Computed values

monoclinic LaSi3As5 (space group P21, monoclinic)
functional: r2SCAN+rVV10
calculated band-gap energy: 0.1 eV

trigonal In3B4 (space group P-3m1, trigonal)
functional: DFT (PBEsol)
calculated band-gap energy: 0.0 eV

tetragonal VFe (space group I4/mcm, tetragonal)
functional: r2SCAN meta-GGA
calculated band-gap energy: 0.0 eV

rhombohedral CrGa (space group R-3m, rhombohedral)
functional: DFT (PBEsol)
calculated band-gap energy: 0.0 eV

rhombohedral Co2FeOsO6 (space group R3, rhombohedral)
functional: r2SCAN+U
calculated band-gap energy: 1.0 eV

rhombohedral CsIO3 (space group R3m, rhombohedral)
functional: r2SCANh
calculated band-gap energy: 4.3 eV
observed: band gap = 4.2 eV (powder)

trigonal V2AlAs3 (space group P3, trigonal)
functional: r2SCAN+rVV10
calculated band-gap energy: 0.0 eV

W3SiN6 (space group P-62m)
functional: r2SCAN meta-GGA
calculated band-gap energy: 0.0 eV

SrMgAsF (space group P4/nmm)
functional: HSE06 hybrid DFT
calculated band-gap energy: 2.1 eV

tetragonal SrCrSb (space group P4/nmm, tetragonal)
functional: HSE06 hybrid DFT
calculated band-gap energy: 0.5 eV

monoclinic Ti3Ag2Ge3 (space group C2/m, monoclinic), spin polarisation off
functional: r2SCAN meta-GGA
calculated band-gap energy: 0.0 eV

rhombohedral MnRu4 (space group R-3m, rhombohedral)
functional: r2SCAN meta-GGA
calculated band-gap energy: 0.0 eV

GdBrCl (space group Pm)
functional: HSE06 hybrid DFT
calculated band-gap energy: 1.3 eV

monoclinic SiAs2Se5 (space group P21/c, monoclinic)
functional: r2SCAN+rVV10
calculated band-gap energy: 1.9 eV

orthorhombic Cs3SrPtBi (space group Pmn21, orthorhombic)
functional: r2SCAN+rVV10
calculated band-gap energy: 1.2 eV

NiCoTe3 (space group C2/m), no spin
functional: r2SCAN+rVV10
calculated band-gap energy: 0.0 eV

trigonal CaAl9Sn5 (space group P3, trigonal)
functional: r2SCAN meta-GGA
calculated band-gap energy: 0.0 eV

orthorhombic CuAu2O4 (space group Fddd, orthorhombic)
functional: HSE06 hybrid DFT
calculated band-gap energy: 2.5 eV

tetragonal CuInSiSe4 (space group I-4, tetragonal)
functional: HSE06 hybrid DFT
calculated band-gap energy: 2.1 eV

rhombohedral BaPbLa2Ni2Ru2O12 (space group R-3, rhombohedral)
functional: HSE06 hybrid DFT
calculated band-gap energy: 1.7 eV

Cu2Hg2SnSe5 (space group C2)
functional: r2SCAN meta-GGA
calculated band-gap energy: 0.0 eV

tetragonal Li3Ni2As2Cl (space group I4/mmm, tetragonal)
functional: HSE06 hybrid DFT
calculated band-gap energy: 0.0 eV

Be(NO3)F (space group I212121)
functional: HSE06 hybrid DFT
calculated band-gap energy: 5.4 eV

monoclinic TbOsO4 (space group P21/c, monoclinic)
functional: HSE06 hybrid DFT
remark: 4f levels left out
calculated band-gap energy: 2.1 eV

monoclinic BaLaO2 (space group P2/m, monoclinic)
functional: r2SCAN meta-GGA
calculated band-gap energy: 0.0 eV

cubic In2SiF6 (space group Fm-3m, cubic)
functional: HSE06 hybrid DFT
calculated band-gap energy: 4.6 eV

monoclinic Ni3NbO6 (space group P2/c, monoclinic)
functional: r2SCAN+U
calculated band-gap energy: 0.6 eV

La6Gd2O11 (space group P-3m1)
functional: HSE06 hybrid DFT
calculated band-gap energy: 1.3 eV

monoclinic W2SiO6 (space group Cm, monoclinic)
functional: r2SCAN meta-GGA
calculated band-gap energy: 1.1 eV

monoclinic MgReN3 (space group C2/c, monoclinic)
functional: HSE06 hybrid DFT
calculated band-gap energy: 1.6 eV

trigonal MnInGaAlO6 (space group P3m1, trigonal)
functional: HSE06 hybrid DFT
calculated band-gap energy: 2.2 eV

Y3Mg2NbN6 (space group C2/m)
functional: HSE06 hybrid DFT
calculated band-gap energy: 1.2 eV